Relaxed structures from a DFT study of interstitial Cr in TeO2 (P41212)

They can include metastable forms and reference structures, such as a clean host or a free molecule. Learned potentials proposed many of the starting structures, and made any amorphous part.

A periodic cell (CrO32Te16, charge +4, net moment 2 μB), relaxed in HSE06 with forces of up to 0.17 eV/Å left:
49
Lattice="-9.6885 0 0 0 -9.6885 0 -4.8443 -4.8443 7.7035" pbc="T T T"
O -8.131 -6.14 0.449
O -7.982 -1.276 0.412
O -3.099 -1.2 0.413
O -3.391 -6.289 0.651
O -4.173 -3.544 1.264
O -4.195 -8.699 1.411
O -9.166 -8.604 1.409
Cr -4.717 -7.004 1.39
O -9.017 -3.652 1.381
Te -7.445 -2.349 1.846
Te -7.785 -7.295 1.875
Te -2.622 -2.313 1.89
O -5.86 -5.759 2.292
O -6.269 -10.424 2.422
Te -2.027 -7.219 2.416
O -11.08 -10.394 2.503
O -11.206 -5.421 2.785
O -3.776 -6.868 3.046
O -3.819 -11.554 3.246
O -8.844 -6.654 3.246
O -8.627 -11.58 3.289
Te -9.728 -10.014 3.729
Te -5.042 -9.948 3.757
Te -4.971 -4.886 3.778
Te -9.823 -4.827 4.028
O -11.43 -8.085 4.193
O -6.55 -3.766 4.212
O -6.526 -8.492 4.269
O -11.228 -3.493 4.55
O -5.575 -11.017 5.213
O -5.357 -6.023 5.185
O -10.357 -10.736 5.329
O -10.386 -5.939 5.41
Te -7.051 -12.325 5.698
Te -7.037 -7.381 5.665
Te -12.099 -7.206 5.794
Te -11.86 -12.119 5.973
O -8.311 -8.909 6.206
O -8.462 -4.236 6.198
O -13.118 -8.916 6.253
O -13.086 -4.09 6.384
O -5.958 -12.901 7.074
O -5.897 -7.858 7.082
O -10.824 -7.776 7.067
O -10.669 -12.57 7.418
Te -9.635 -9.283 7.45
Te -14.397 -4.773 7.527
Te -14.387 -9.442 7.569
Te -9.507 -4.943 7.582

A periodic cell (CrO32Te16, charge +3, net moment 3 μB), relaxed in HSE06 with forces of up to 0.15 eV/Å left:
49
Lattice="-9.6885 0 0 0 -9.6885 0 -4.8443 -4.8443 7.7035" pbc="T T T"
O -3.037 -1.271 0.389
O -8.136 -6.134 0.472
O -7.986 -1.213 0.462
O -3.33 -6.31 0.703
O -4.04 -8.722 1.339
O -4.168 -3.529 1.314
O -9.131 -8.573 1.433
Cr -4.913 -7.065 1.439
O -9.011 -3.624 1.381
Te -7.768 -7.261 1.899
Te -7.461 -2.301 1.889
Te -2.585 -2.325 1.923
Te -2.225 -7.144 2.121
O -5.982 -5.589 2.328
O -6.212 -10.394 2.421
O -11.049 -10.409 2.459
O -11.214 -5.416 2.661
O -3.858 -6.883 3.072
O -8.619 -11.495 3.315
O -3.774 -11.527 3.272
O -8.781 -6.639 3.299
Te -9.801 -9.924 3.76
Te -5.015 -9.922 3.78
Te -5.014 -4.856 3.782
Te -9.878 -4.875 3.96
O -11.445 -8.248 4.182
O -6.549 -3.676 4.232
O -6.514 -8.461 4.264
O -11.273 -3.522 4.532
O -5.579 -10.971 5.234
O -5.435 -5.983 5.203
O -10.375 -10.755 5.33
O -10.411 -5.99 5.343
Te -7.073 -12.299 5.743
Te -7.028 -7.365 5.676
Te -12.037 -7.341 5.707
Te -11.874 -12.142 5.963
O -8.401 -4.266 6.166
O -13.138 -9.012 6.256
O -8.249 -8.952 6.267
O -13.101 -4.096 6.386
O -5.951 -12.874 7.101
O -10.797 -7.871 7.054
O -5.849 -7.838 7.065
O -10.686 -12.612 7.397
Te -9.57 -9.329 7.514
Te -14.401 -9.443 7.588
Te -9.411 -4.961 7.584
Te -14.366 -4.783 7.567

A periodic cell (CrO32Te16, charge +2, net moment 4 μB), relaxed in HSE06:
49
Lattice="-9.6885 0 0 0 -9.6885 0 -4.8443 -4.8443 7.7035" pbc="T T T"
O -2.966 -6.09 0.419
O -3.04 -1.282 0.434
O -8.185 -6.141 0.529
O -7.995 -1.187 0.482
O -3.928 -8.61 1.263
O -9.201 -8.567 1.439
O -8.996 -3.6 1.403
O -4.13 -3.579 1.369
Cr -5.075 -7.061 1.463
Te -2.243 -6.965 1.907
Te -7.474 -2.27 1.923
Te -7.822 -7.278 1.957
Te -2.568 -2.307 1.98
O -6.179 -10.329 2.417
O -6.123 -5.574 2.423
O -11.065 -10.402 2.508
O -11.134 -5.298 2.581
O -3.797 -6.682 2.957
O -8.608 -11.451 3.329
O -3.792 -11.502 3.297
O -8.854 -6.646 3.348
Te -9.871 -9.854 3.841
Te -5.017 -9.873 3.804
Te -5.036 -4.851 3.782
Te -9.885 -4.872 3.974
O -11.416 -8.423 4.313
O -6.515 -8.429 4.289
O -6.561 -3.658 4.276
O -11.331 -3.53 4.52
O -5.599 -10.922 5.249
O -5.398 -6.003 5.211
O -10.458 -5.994 5.341
O -10.355 -10.815 5.37
Te -7.016 -7.328 5.704
Te -7.1 -12.268 5.762
Te -11.993 -7.416 5.762
Te -11.913 -12.164 5.963
O -8.303 -8.88 6.231
O -8.399 -4.271 6.175
O -13.156 -9.051 6.317
O -13.146 -4.106 6.38
O -5.957 -12.877 7.094
O -10.79 -7.916 7.145
O -5.865 -7.841 7.094
O -10.759 -12.673 7.382
Te -14.418 -9.458 7.645
Te -9.493 -9.383 7.564
Te -9.388 -4.921 7.627
Te -14.39 -4.792 7.584

A periodic cell (CrO32Te16, charge +1, net moment 3 μB), relaxed in HSE06 with forces of up to 0.12 eV/Å left:
49
Lattice="-9.6885 0 0 0 -9.6885 0 -4.8443 -4.8443 7.7035" pbc="T T T"
Cr -8.221 -9.37 0.028
Te -9.451 -4.693 0.017
Te -4.671 -9.571 0.054
Te -1.104 -9.381 0.29
O -7.746 -1.341 0.447
O -3.062 -6.081 0.514
O -7.883 -5.941 0.537
O -3.232 -1.291 0.624
O -8.68 -8.392 1.381
O -4.136 -3.704 1.44
O -8.928 -3.564 1.431
O -4.208 -8.433 1.48
Te -2.629 -7.081 2.034
Te -7.259 -6.956 1.995
Te -2.642 -2.456 2.002
Te -7.315 -2.396 1.977
O -6.081 -10.372 2.398
O -10.913 -10.503 2.494
O -10.92 -5.555 2.459
O -6.164 -5.307 2.479
O -8.444 -11.41 3.301
O -3.722 -11.537 3.396
O -8.485 -6.565 3.365
O -3.802 -6.478 3.372
Te -5.003 -9.778 3.797
Te -9.785 -9.882 3.856
Te -9.783 -5.022 3.853
Te -5.027 -4.876 3.925
O -11.356 -3.589 4.235
O -6.503 -8.431 4.291
O -6.683 -3.542 4.287
O -11.375 -8.574 4.358
O -5.647 -10.806 5.217
O -10.24 -10.99 5.295
O -10.347 -6.077 5.281
O -5.643 -5.984 5.287
Te -11.981 -12.245 5.653
Te -7.176 -12.069 5.666
Te -11.896 -7.492 5.791
Te -7.059 -7.421 5.784
O -13.241 -4.092 6.053
O -8.323 -9.081 6.297
O -13.198 -9.024 6.287
O -8.331 -4.082 6.464
O -5.822 -12.622 6.853
O -11.114 -13.047 7.189
O -10.742 -8.043 7.161
O -5.921 -7.966 7.157
Te -9.485 -9.61 7.659

A periodic cell (CrO32Te16, net moment 4 μB), relaxed in HSE06:
49
Lattice="-9.6885 0 0 0 -9.6885 0 -4.8443 -4.8443 7.7035" pbc="T T T"
Te -4.688 -9.569 0.048
Te -9.456 -4.723 0.04
Te -1.072 -9.317 0.34
O -3.074 -6.093 0.526
O -7.741 -1.353 0.459
O -8.055 -6.11 0.575
O -3.266 -1.292 0.622
O -4.119 -3.711 1.44
O -4.236 -8.425 1.474
O -8.902 -3.613 1.453
O -8.533 -8.606 1.617
Te -7.335 -7.101 2.029
Te -7.311 -2.366 1.961
Te -2.619 -2.444 1.98
Te -2.651 -7.09 2.052
O -6.042 -10.368 2.404
O -10.9 -10.505 2.502
O -10.901 -5.575 2.451
O -6.241 -5.309 2.475
O -8.432 -11.403 3.32
O -3.688 -11.535 3.391
O -8.509 -6.63 3.435
O -3.823 -6.459 3.37
Te -9.736 -9.871 3.837
Te -4.985 -9.767 3.805
Te -9.765 -5.036 3.845
Te -5.083 -4.847 3.868
O -11.28 -3.521 4.154
O -6.476 -8.415 4.304
O -6.718 -3.546 4.333
O -11.38 -8.538 4.362
O -5.636 -10.806 5.203
O -10.194 -10.945 5.296
O -10.405 -6.023 5.292
O -5.637 -5.961 5.271
Te -12.012 -12.237 5.57
Te -7.201 -12.051 5.686
Te -11.909 -7.49 5.81
Te -7.018 -7.37 5.79
O -13.282 -3.996 5.848
O -13.144 -9.075 6.345
O -8.275 -9.066 6.33
O -8.385 -13.725 6.449
O -5.848 -12.552 6.888
O -11.185 -13.12 7.122
O -10.706 -8.024 7.148
O -5.868 -7.919 7.144
Cr -13.027 -14.156 7.602
Te -9.474 -9.603 7.648

A periodic cell (CrO32Te16, charge -1, net moment 3 μB), relaxed in HSE06 with forces of up to 0.12 eV/Å left:
49
Lattice="-9.6885 0 0 0 -9.6885 0 -4.8443 -4.8443 7.7035" pbc="T T T"
Te -4.754 -9.531 0.006
Te -9.457 -4.78 0.04
Cr -8.264 -9.181 0.122
Te -1.134 -9.303 0.277
O -7.813 -1.288 0.425
O -2.994 -6.168 0.478
O -8.194 -6.308 0.643
O -3.436 -1.319 0.665
O -4.235 -8.426 1.448
O -8.87 -3.678 1.442
O -4.014 -3.787 1.47
O -8.353 -8.685 1.94
Te -7.347 -2.327 1.924
Te -2.628 -7.17 2.021
Te -2.619 -2.375 1.978
Te -7.269 -7.107 2.132
O -6.044 -10.357 2.411
O -10.821 -5.635 2.433
O -6.203 -5.208 2.374
O -10.984 -10.386 2.5
O -8.533 -11.381 3.231
O -3.869 -6.382 3.301
O -3.705 -11.537 3.408
O -8.393 -6.55 3.552
Te -9.767 -9.842 3.84
Te -4.977 -9.766 3.803
Te -5.036 -4.824 3.788
Te -9.768 -5.033 3.855
O -11.307 -3.552 4.145
O -6.832 -3.478 4.156
O -6.432 -8.362 4.325
O -11.395 -8.523 4.407
O -5.672 -10.775 5.188
O -5.653 -5.903 5.203
O -10.236 -10.96 5.269
O -10.429 -6.031 5.299
Te -12.036 -12.309 5.601
Te -7.255 -12.071 5.59
Te -6.948 -7.3 5.816
Te -11.907 -7.486 5.859
O -13.152 -4.143 5.944
O -13.08 -9.156 6.398
O -8.249 -9.043 6.352
O -8.468 -4.03 6.372
O -5.845 -12.704 6.617
O -5.779 -7.936 7.117
O -11.119 -12.984 7.2
O -10.693 -8.025 7.189
Te -9.419 -9.621 7.659

A periodic cell (CrO32Te16, charge -2, net moment 4 μB), relaxed in HSE06 with forces of up to 0.10 eV/Å left:
49
Lattice="-9.6885 0 0 0 -9.6885 0 -4.8443 -4.8443 7.7035" pbc="T T T"
O -3.197 -1.271 0.398
O -8.001 -1.144 0.596
O -3.824 -3.846 1.24
O -8.868 -3.698 1.238
O -4.233 -8.691 1.261
O -9.099 -8.404 1.469
Te -2.529 -6.93 1.692
Te -2.619 -2.346 1.82
Te -7.91 -6.909 1.967
Te -7.48 -2.288 1.968
Cr -5.189 -7.19 2.079
O -1.45 -5.332 2.286
O -11.279 -10.307 2.589
O -6.328 -10.335 2.615
O -5.839 -5.578 2.884
O -3.973 -1.982 3.085
O -8.735 -11.58 3.281
Te -10.001 -4.769 3.71
Te -4.922 -9.961 3.779
Te -10.045 -9.746 3.85
O -8.384 -7.265 3.895
O -3.551 -6.523 4.181
Te -4.802 -4.792 4.226
O -11.187 -3.423 4.154
O -11.404 -8.336 4.311
O -6.433 -3.551 4.302
O -6.059 -8.324 4.425
O -10.581 -5.87 5.112
O -5.485 -10.892 5.304
O -10.532 -10.676 5.421
Te -7.266 -7.445 5.536
Te -12.149 -7.2 5.621
O -5.508 -5.667 5.721
Te -7.11 -12.228 5.769
Te -12.038 -12.098 5.991
O -8.39 -9.025 5.992
O -13.38 -8.839 6.057
O -8.344 -4.245 6.181
O -13.12 -4.162 6.497
O -5.871 -12.875 7.01
O -10.644 -12.836 6.999
O -10.681 -8.085 7.205
O -6.093 -8.07 7.214
O -12.572 -11.125 7.542
Te -9.536 -9.508 7.48
Te -4.798 -9.423 7.468
Te -9.576 -4.844 7.461
Te -14.451 -14.416 7.7
O -7.553 -11.03 7.651

A periodic cell (CrO32Te16, charge +5, net moment 1 μB), relaxed in HSE06 with forces of up to 0.27 eV/Å left:
49
Lattice="-9.6885 0 0 0 -9.6885 0 -4.8443 -4.8443 7.7035" pbc="T T T"
Te -0.167 -0.166 0.007
Te -4.697 -9.604 0.114
O -8.123 -6.268 0.294
O -8.127 -1.325 0.353
O -3.038 -1.201 0.447
O -3.124 -5.942 0.529
O -8.795 -8.678 1.22
O -8.911 -3.764 1.365
O -4.056 -3.505 1.427
O -4.219 -8.418 1.463
Te -2.423 -2.422 1.73
Te -7.502 -2.351 1.804
Te -2.608 -7.042 1.978
O -10.792 -10.247 2.187
O -6.065 -10.359 2.449
O -10.904 -5.559 2.42
Te -6.978 -7.181 2.667
O -6.103 -5.51 2.713
O -8.57 -11.417 3.207
O -3.315 -11.366 3.362
O -3.74 -6.492 3.386
O -8.529 -6.671 3.492
Te -9.704 -9.735 3.617
Te -4.986 -9.835 3.849
Te -9.843 -5 3.848
Te -4.892 -4.868 4.085
O -11.518 -3.695 4.203
O -11.336 -8.592 4.314
O -6.523 -8.167 4.33
O -6.576 -3.737 4.497
Te -12.024 -11.828 5.023
O -10.352 -10.956 4.976
O -5.508 -10.92 5.243
O -10.398 -6.068 5.272
O -5.41 -5.969 5.501
Te -11.885 -7.453 5.717
Te -7.192 -12.35 5.896
Te -7.261 -7.263 5.955
O -13.271 -9.056 6.232
O -8.352 -8.9 6.26
O -8.61 -4.064 6.334
O -13.53 -13.641 6.478
O -10.79 -7.971 7.169
O -6.06 -7.882 7.256
O -11.119 -12.965 7.397
O -6.173 -12.969 7.355
Te -14.448 -9.542 7.586
Cr -12.707 -12.702 7.696
Te -9.47 -9.472 7.695

A periodic cell (CrO32Te16, charge +6), relaxed in HSE06 with forces of up to 0.13 eV/Å left:
49
Lattice="-9.6885 0 0 0 -9.6885 0 -4.8443 -4.8443 7.7035" pbc="T T T"
Te -0.251 -0.249 0.018
Te -4.649 -9.636 0.158
O -8.161 -6.367 0.199
O -8.19 -1.342 0.332
O -3.114 -5.911 0.546
O -3.013 -1.196 0.472
O -8.776 -8.709 1.232
O -8.901 -3.784 1.347
O -4.077 -3.488 1.425
O -4.216 -8.404 1.47
Te -2.437 -2.469 1.758
Te -7.513 -2.362 1.783
Te -2.599 -7.007 2.001
O -10.756 -10.255 2.148
O -6.028 -10.373 2.431
O -10.91 -5.533 2.426
Te -6.944 -7.14 2.659
O -6.094 -5.464 2.72
O -8.552 -11.416 3.194
O -3.284 -11.351 3.373
O -3.744 -6.463 3.407
O -8.516 -6.659 3.47
Te -9.675 -9.734 3.603
Te -4.981 -9.832 3.85
Te -9.829 -4.989 3.848
Te -4.893 -4.843 4.101
O -11.505 -3.684 4.227
O -11.307 -8.6 4.293
O -6.507 -8.137 4.317
O -6.578 -3.723 4.51
Te -11.98 -11.795 5.03
O -10.302 -10.949 4.966
O -5.521 -10.887 5.262
O -10.37 -6.077 5.265
O -5.421 -5.936 5.537
Te -11.852 -7.445 5.692
Te -7.203 -12.364 5.919
Te -7.301 -7.27 5.926
O -13.262 -9.049 6.224
O -8.334 -8.915 6.26
O -8.631 -4.057 6.352
O -13.563 -13.617 6.465
O -10.764 -7.963 7.152
O -6.054 -7.854 7.235
O -6.192 -13.033 7.38
O -11.219 -12.997 7.488
Te -4.794 -9.491 7.543
Cr -12.794 -12.786 7.694
Te -9.479 -9.482 7.692

A periodic cell (CrO32Te16, charge +1, net moment 5 μB), relaxed in HSE06 with forces of up to 0.15 eV/Å left:
49
Lattice="-9.6885 0 0 0 -9.6885 0 -4.8443 -4.8443 7.7035" pbc="T T T"
O -3.346 -6.02 0.172
O -3.033 -1.301 0.425
O -8.139 -6.084 0.546
O -8.052 -1.11 0.513
O -3.881 -8.656 1.274
O -9.235 -8.46 1.426
Cr -4.962 -7.05 1.425
O -9.016 -3.558 1.398
O -4.075 -3.611 1.356
Te -7.759 -7.249 1.946
Te -7.457 -2.261 1.873
Te -2.575 -2.342 1.967
Te -2.087 -7.04 2.055
O -6.138 -10.311 2.375
O -6.074 -5.62 2.423
O -11.046 -10.413 2.533
O -11.023 -5.29 2.529
O -3.732 -6.656 2.934
O -3.791 -11.509 3.285
O -8.542 -11.447 3.314
O -8.749 -6.59 3.359
Te -5.013 -9.864 3.793
Te -5.017 -4.87 3.798
Te -9.861 -9.866 3.875
Te -9.842 -4.85 3.991
O -6.523 -8.435 4.282
O -6.564 -3.699 4.266
O -11.372 -3.597 4.534
O -11.392 -8.637 4.551
O -5.627 -10.925 5.213
O -5.361 -6.02 5.223
O -10.223 -10.988 5.34
O -10.436 -6.036 5.278
Te -7.142 -12.266 5.721
Te -7.06 -7.339 5.696
Te -12.007 -7.4 5.812
Te -11.866 -12.155 5.955
O -8.453 -8.749 6.128
O -8.425 -4.282 6.173
O -13.248 -9.014 6.339
O -13.178 -4.044 6.393
O -5.998 -12.845 7.058
O -5.976 -7.912 7.118
O -10.929 -7.705 7.273
O -10.769 -12.699 7.404
Te -14.419 -14.418 7.598
Te -9.457 -9.468 7.554
Te -9.387 -4.943 7.65
Te -14.45 -9.473 7.682

A periodic cell (CrO32Te16, charge +6), relaxed in HSE06 with forces of up to 0.21 eV/Å left:
49
Lattice="-9.6885 0 0 0 -9.6885 0 -4.8443 -4.8443 7.7035" pbc="T T T"
Cr -7.883 -9.334 0.06
Te -4.646 -4.827 0.101
Te -9.431 -4.609 0.067
Te -4.537 -9.818 0.326
O -7.427 -1.185 0.421
O -3.092 -6.121 0.553
O -7.994 -5.915 0.61
O -3.201 -1.479 0.72
O -8.723 -8.713 1.277
O -8.926 -3.39 1.435
O -4.122 -8.57 1.643
O -4.07 -3.809 1.625
Te -2.54 -7.029 2.078
Te -7.318 -6.864 2.052
Te -2.363 -2.502 2.071
Te -7.236 -2.438 2.105
O -10.935 -10.478 2.314
O -5.801 -10.449 2.424
O -6.19 -5.295 2.487
O -11.037 -5.478 2.559
O -8.339 -11.195 3.304
O -8.627 -6.57 3.355
O -3.868 -6.502 3.381
O -3.357 -11.48 3.613
Te -9.894 -9.751 3.668
Te -5.016 -9.503 3.822
Te -4.882 -4.837 3.758
Te -9.829 -5.041 3.947
O -6.603 -3.222 4.042
O -6.585 -8.342 4.186
O -11.421 -8.505 4.294
O -11.545 -3.699 4.382
O -10.479 -10.944 5.088
O -5.985 -5.601 5.227
Te -12.123 -11.912 5.32
O -5.691 -10.588 5.266
O -10.324 -6.095 5.379
Te -7.155 -11.796 5.47
Te -7.35 -7.674 5.816
Te -11.827 -7.51 5.859
O -8.276 -9.312 6.323
O -13.128 -9.078 6.33
O -13.623 -4.544 6.409
O -5.898 -12.652 6.668
O -8.019 -4.414 6.716
O -5.966 -7.843 7.032
Te -6.096 -4.815 6.998
O -10.563 -8.075 7.137
O -11.438 -13.232 7.489

A periodic cell (CrO32Te16, charge +5, net moment 1 μB), relaxed in HSE06 with forces of up to 0.25 eV/Å left:
49
Lattice="-9.6885 0 0 0 -9.6885 0 -4.8443 -4.8443 7.7035" pbc="T T T"
O -3.539 -6.323 0.318
O -8.192 -6.234 0.427
O -8.048 -1.386 0.371
O -3.062 -1.231 0.379
Cr -4.555 -7.024 1.261
O -4.133 -3.581 1.276
O -9.134 -8.746 1.383
O -4.075 -8.692 1.365
O -9.041 -3.72 1.43
Te -7.89 -7.347 1.886
Te -7.463 -2.388 1.855
Te -2.617 -2.301 1.909
O -5.752 -5.854 2.143
O -6.321 -10.423 2.395
O -11.115 -10.391 2.581
Te -1.73 -7.19 2.613
O -3.677 -6.834 2.855
O -11.35 -5.327 3.019
O -9.25 -6.766 3.062
O -3.865 -11.533 3.207
O -8.652 -11.635 3.303
Te -5.066 -9.94 3.709
Te -4.867 -4.978 3.659
Te -9.722 -10.062 3.777
Te -9.871 -4.702 4.146
O -6.47 -3.847 4.165
O -6.583 -8.53 4.277
O -11.443 -8.051 4.324
O -11.177 -3.369 4.636
O -5.244 -6.115 5.072
O -5.545 -11.015 5.183
O -10.326 -10.717 5.416
O -10.405 -5.859 5.507
Te -6.971 -12.366 5.603
Te -7.012 -7.365 5.651
Te -12.178 -7.113 5.921
Te -11.877 -12.058 6.096
O -8.377 -8.771 6.201
O -8.494 -4.215 6.192
O -13.056 -8.876 6.353
O -13.009 -4.09 6.41
O -5.905 -12.897 7.029
O -5.876 -7.839 7.077
O -10.835 -7.592 7.176
Te -9.72 -9.149 7.428
Te -4.722 -4.78 7.45
O -10.713 -12.551 7.577
Te -14.415 -9.424 7.574
Te -9.477 -4.993 7.583

A periodic cell (CrO32Te16, charge -3, net moment 1 μB), relaxed in HSE06 with forces of up to 0.14 eV/Å left:
49
Lattice="-9.6885 0 0 0 -9.6885 0 -4.8443 -4.8443 7.7035" pbc="T T T"
Te -4.841 -4.553 0.106
O -7.833 -1.089 0.6
O -3.47 -1.32 0.669
O -9.224 -3.327 1.162
O -8.892 -8.254 1.277
Cr -5.34 -6.806 1.443
O -4.411 -8.563 1.458
Te -7.933 -6.608 1.56
O -4.204 -3.778 1.743
Te -2.631 -6.927 1.819
Te -7.554 -2.362 1.915
Te -2.673 -2.373 2.031
O -11.024 -5.462 2.355
O -6.108 -10.579 2.514
O -11.299 -10.488 2.595
O -5.741 -5.792 2.975
O -8.713 -11.43 3.292
O -3.795 -11.701 3.493
O -8.416 -7.026 3.546
Te -4.924 -9.918 3.782
Te -9.898 -9.812 3.803
Te -9.838 -5.001 3.794
O -6.07 -8.268 4.041
O -3.315 -6.543 4.077
Te -4.74 -4.775 4.185
O -10.992 -3.657 4.381
O -6.359 -3.638 4.38
O -11.441 -8.578 4.587
Te -7.428 -7.599 5.138
O -8.314 -9.217 5.195
O -10.306 -6.123 5.204
O -5.636 -10.723 5.343
O -10.3 -10.811 5.359
Te -12.17 -7.264 5.647
O -5.239 -5.68 5.776
Te -7.06 -12.199 5.859
Te -11.856 -12.088 5.883
O -3.989 -8.576 6.026
O -12.897 -4.173 6.441
O -8.266 -4.247 6.476
O -5.673 -12.835 6.938
O -6.481 -8.196 7.112
O -10.576 -12.587 7.245
O -12.721 -11.043 7.265
Te -5.023 -9.274 7.45
Te -14.3 -14.385 7.583
Te -9.595 -4.815 7.648
O -7.427 -11.154 7.66
O -11.235 -8.306 7.7

A periodic cell (CrO32Te16, charge -3, net moment 3 μB), relaxed in HSE06 with forces of up to 0.22 eV/Å left:
49
Lattice="-9.6885 0 0 0 -9.6885 0 -4.8443 -4.8443 7.7035" pbc="T T T"
Te -4.838 -4.474 0.074
O -7.851 -1.088 0.606
O -3.438 -1.352 0.658
O -9.221 -3.347 1.173
O -8.921 -8.266 1.284
Cr -5.338 -6.786 1.377
O -4.391 -8.615 1.49
Te -7.946 -6.639 1.578
O -4.195 -3.776 1.735
Te -2.632 -6.92 1.82
Te -7.557 -2.359 1.917
Te -2.648 -2.378 2.044
O -11.01 -5.47 2.348
O -6.112 -10.582 2.518
O -11.291 -10.477 2.603
O -5.754 -5.785 2.974
O -8.716 -11.427 3.3
O -3.786 -11.702 3.491
O -8.429 -7.038 3.552
Te -4.918 -9.923 3.782
Te -9.892 -9.811 3.811
Te -9.836 -4.993 3.795
O -6.059 -8.267 4.041
O -3.318 -6.548 4.058
Te -4.756 -4.782 4.169
O -11 -3.643 4.353
O -6.376 -3.635 4.373
O -11.44 -8.569 4.601
Te -7.411 -7.598 5.141
O -8.299 -9.216 5.199
O -10.32 -6.105 5.208
O -5.639 -10.725 5.342
O -10.307 -10.805 5.368
Te -12.181 -7.244 5.646
O -5.249 -5.683 5.771
Te -7.066 -12.197 5.857
Te -11.852 -12.1 5.887
O -3.995 -8.561 6.033
O -8.248 -4.255 6.491
O -12.906 -4.172 6.451
O -5.681 -12.83 6.938
O -6.484 -8.203 7.125
O -10.56 -12.622 7.22
O -12.7 -11.035 7.275
Te -5.02 -9.282 7.45
Te -14.317 -14.39 7.577
O -7.447 -11.149 7.659
O -11.249 -8.261 7.694
Te -9.571 -4.836 7.668

A periodic cell (CrO32Te16, charge -4), relaxed in HSE06 with forces of up to 0.11 eV/Å left:
49
Lattice="-9.6885 0 0 0 -9.6885 0 -4.8443 -4.8443 7.7035" pbc="T T T"
Te -4.782 -9.642 0.076
O -7.701 -5.945 0.065
Te -4.407 -4.13 0.155
O -8.028 -0.938 0.725
Cr -4.562 -6.545 0.833
O -3.319 -1.112 0.814
O -9.365 -8.091 1.117
O -8.962 -3.56 1.159
O -4.345 -8.429 1.438
Te -7.737 -6.908 1.726
O -4.508 -3.356 1.93
Te -7.447 -2.262 1.92
Te -2.635 -2.216 2.217
Te -2.554 -6.997 2.279
O -5.74 -5.924 2.32
O -6.061 -10.463 2.474
O -11.06 -10.451 2.577
O -10.886 -5.562 2.605
O -8.582 -11.467 3.318
O -3.618 -11.388 3.712
Te -9.713 -9.738 3.888
Te -5.087 -9.725 3.899
Te -5.192 -4.912 3.853
O -6.743 -3.857 3.852
O -3.396 -6.873 4.007
Te -9.645 -5.224 4.021
O -6.442 -8.272 4.118
O -8.766 -6.912 4.184
O -11.216 -3.495 4.314
O -11.161 -8.461 4.604
O -10.285 -10.871 5.264
O -5.814 -10.725 5.284
O -5.811 -5.971 5.266
O -8.394 -9.281 5.468
O -10.717 -5.838 5.457
Te -7.353 -7.615 5.648
Te -11.787 -12.129 5.738
Te -7.366 -12.291 5.786
Te -12.051 -7.364 5.798
O -13.357 -9.051 6.035
O -8.397 -4.391 6.383
O -13.031 -4.213 6.358
O -5.803 -13.006 6.471
O -6.048 -8.295 6.994
O -10.546 -12.631 7.124
O -10.884 -7.96 7.34
O -7.796 -11.519 7.43
Te -14.377 -9.596 7.529
Te -14.384 -14.321 7.55

A periodic cell (CrO32Te16, charge -4, net moment 2 μB), relaxed in HSE06 with forces of up to 0.16 eV/Å left:
49
Lattice="-9.6885 0 0 0 -9.6885 0 -4.8443 -4.8443 7.7035" pbc="T T T"
Te -4.743 -9.68 0.079
O -7.702 -5.947 0.061
Te -4.257 -4.113 0.173
Cr -4.514 -6.593 0.749
O -3.286 -1.118 0.821
O -8.055 -0.838 0.821
O -9.436 -8.03 1.066
O -8.999 -3.514 1.17
O -4.289 -8.425 1.417
Te -7.755 -6.919 1.713
Te -7.457 -2.233 1.936
O -4.482 -3.379 1.962
O -5.708 -5.975 2.24
Te -2.503 -7.078 2.306
Te -2.606 -2.207 2.254
O -5.996 -10.48 2.46
O -11.064 -10.433 2.608
O -10.917 -5.594 2.643
O -8.57 -11.407 3.358
O -3.612 -11.381 3.732
Te -5.208 -4.965 3.802
O -6.791 -3.951 3.775
Te -5.081 -9.723 3.911
O -3.49 -6.857 3.884
Te -9.717 -9.697 3.953
O -6.485 -8.318 4.069
Te -9.674 -5.211 4.059
O -8.784 -6.906 4.178
O -11.206 -3.487 4.332
O -11.19 -8.395 4.674
O -5.848 -6.05 5.192
O -10.317 -10.843 5.302
O -5.817 -10.736 5.288
O -8.378 -9.298 5.479
O -10.701 -5.814 5.518
Te -7.336 -7.589 5.608
Te -7.334 -12.344 5.719
Te -11.806 -12.131 5.76
Te -12.105 -7.321 5.902
O -13.343 -9.047 6.072
O -5.762 -13.099 6.323
O -8.385 -4.438 6.365
O -12.983 -4.217 6.397
O -6.024 -8.27 6.95
O -10.532 -12.637 7.118
O -7.752 -11.596 7.371
O -11.106 -7.746 7.445
Te -14.391 -9.57 7.548
Te -14.362 -14.322 7.561

A periodic cell (CrO32Te16, charge +6, net moment 2 μB), relaxed in DD-RSH-CAM with forces of up to 0.12 eV/Å left:
49
Lattice="-9.6885 0 0 0 -9.6885 0 -4.8443 -4.8443 7.7035" pbc="T T T"
Te -4.65 -9.611 0.117
Te -0.165 -0.126 0.132
O -8.12 -6.276 0.21
O -8.212 -1.311 0.415
O -3.193 -5.934 0.535
O -3.045 -1.153 0.467
O -8.784 -8.637 1.234
O -8.914 -3.774 1.335
O -4.075 -3.462 1.341
O -4.093 -8.438 1.482
Te -2.483 -2.433 1.682
Te -7.579 -2.349 1.823
Te -2.719 -7.004 1.94
O -10.747 -10.165 2.137
O -10.885 -5.795 2.385
O -6.09 -10.351 2.469
Te -7.024 -7.183 2.69
O -6.174 -5.527 2.809
O -8.627 -11.415 3.206
O -3.302 -11.393 3.32
O -3.744 -6.51 3.371
O -8.559 -6.704 3.532
Te -9.728 -9.735 3.624
Te -9.872 -5.103 3.815
Te -5.033 -9.859 3.864
O -11.503 -3.757 4.045
O -11.333 -8.516 4.246
Te -4.998 -4.877 4.164
O -6.548 -8.179 4.308
O -6.554 -3.763 4.654
Te -12.045 -11.949 4.924
O -10.48 -10.948 4.89
O -5.532 -10.94 5.245
O -10.446 -6.052 5.274
O -5.446 -6.078 5.471
Te -11.924 -7.453 5.664
Te -7.197 -7.25 5.923
Te -7.192 -12.327 5.995
O -13.261 -9.029 6.215
O -8.354 -8.862 6.258
O -8.616 -4.024 6.373
O -13.588 -13.636 6.518
O -10.805 -7.955 7.098
O -6.058 -7.92 7.223
O -11.128 -13.027 7.46
O -6.239 -12.893 7.495
Te -14.432 -9.522 7.547
Te -9.533 -9.385 7.606
Cr -12.697 -12.694 7.673
